Computed values

According to r2SCAN+D3(BJ), ZrSn₂Te₆ (space group P3̄m1) has an elastic stiffness constant C44 of 7.88 GPa and a ν_VRH of 0.277.
According to r2SCAN-L, CrZn₃Se₄ (space group P4̄3m) (FM) has a net magnetization of 0.50 μB per atom.
At the r2SCAN meta-GGA level, Ta6WMo5 (space group Immm) shows a cell volume per atom of 16.7 Å³ per atom.
According to HSE06 hybrid DFT, CaTiN₂O₈ (space group C2/m) has a ΔEf of -1.21 eV atom⁻¹.
At the MS2 level, RbCaRhF6 (space group F-43m) (remark: doubtful: it includes the strain energy of another functional's geometry) shows a ΔEf of -2.45 eV atom⁻¹.
According to r2SCAN meta-GGA, VIr4Ni3 (space group I4/mmm) has a cell parameter a of 3.786 angstrom, a c lattice constant of 14.16 angstrom, a ρ_calc of 16.29 g/cc and a mean nearest-neighbor separation of 2.563 angstrom.
According to r2SCAN meta-GGA, Ru₆CoAu (space group Pm3̄) (at the lattice parameters of Ru₆CoCu) has an electronic density of states near the Fermi level (within about 0.2 eV) of 1.150 states/eV per atom, a spin polarisation in the vicinity of the Fermi level of 8.85 % and a largest single-site spin moment (m_max) of 1.798 μ_B.
According to HSE06 hybrid DFT, Sr₂Ta₂O₇ (space group Cmcm) has a calculated smallest direct gap of 4.386 eV. When it is measured, the band gap is 4.6 eV.
According to HSE12s, cubic CdSe (space group F4̄3m) has a calculated band gap Eg of 1.61 eV. In the lab, it shows a band gap of 1.7 eV (sphalerite, 300 K, direct).
At the DFT (PBEsol) level, MoRu (space group Pm3̄m) (remark: doubtful: the cell is unstable against strain in DFT) shows an elastic stiffness constant C11 of 49.15 GPa, an elastic stiffness constant C12 of 416.4 GPa and an elastic stiffness constant C44 of 86.25 GPa.
At the HSE06 hybrid DFT level, cubic BaNbO₃ shows a calculated band gap Eg of 0.00 eV.
At the rVV10 level, SbS (space group C2/m) shows a mean bond length between the Sb site and its 3 nearest neighbours of 2.720 angstrom.
According to HSE06 hybrid DFT, PbCdSe₂ (space group P3m1) (P = 8 GPa) (remark: doubtful) has a CBM effective mass of 0.74 m₀.
According to MACE-MPA-0 (machine-learned potential), Rb4ZnCdSiSn (space group Cm) has a cell volume per atom of 38.7 Å³ per atom.
At the r2SCAN meta-GGA level, Ca₂TeSe₂ (space group I4/mmm) (at the lattice parameters of Ba₂TeSe₂) shows a median energy of optical transitions of 3.900 eV.
At the r2SCAN meta-GGA level, Sc2Ni2Zn (space group Immm) (-0.75% biaxial strain in the (010) plane) shows a longest Zn bond length in the first coordination shell of 2.470 angstrom and a (010) out-of-plane strain of 0.649 %.
According to DFT (PBEsol), Al₃P₂As (space group P3m1) (P = 1 GPa) has a cell volume per atom of 21.0 Å³ per atom.
According to PBEsol+SOC, Ni₂Cu₇ (space group P3̄1m) has an electronic density of states near the Fermi level (within about 0.2 eV) of 0.519 states/eV per atom.
At the TPSS level, MgLaIrGe₂ (space group I4̄m2) (uniaxial strain ε = +1.2% along [001]) shows an electronic density of states near the Fermi level (within about 0.2 eV) of 0.462 states/eV per atom, an energy difference ΔE with respect to the unstrained lattice of 1.161 meV/atom and a uniaxial normal stress (compression negative) of 1.583 GPa.
At the HSE06 hybrid DFT level, BaFePtP₂ (space group F222) (uniaxial strain ε = -4.5% along [110]) (remark: doubtful: it relaxed to a cell whose proportions differ from the given one's by over 8%) shows a calculated band gap Eg of 0.00 eV.
At the r2SCAN meta-GGA level, TiBi₂ScO₆ (space group R3) (at the lattice parameters of TiBi₂FeO₆) shows an elastic stiffness constant C44 of 60.13 GPa, a ν_VRH of 0.426, a longitudinal sound speed in the polycrystalline material of 4.425 km/s, an isotropic aggregate VS of 1.589 km/s and a θD from the mean sound velocity of 230.2 K.
According to HSE06+D3(BJ), Ga4N2PAs (space group Pmm2) (remark: doubtful: it includes the strain energy of another functional's geometry) has a ΔEf of 0.15 eV atom⁻¹.
According to r2SCAN meta-GGA, BaPt3Si (space group P4/nmm) has a calculated band gap Eg of 0.00 eV.
According to rev-vdW-DF2, Na₂Sc₂As₂O (space group I4/mmm) has an electronic density of states near the Fermi level (within about 0.2 eV) of 0.103 states/eV per atom.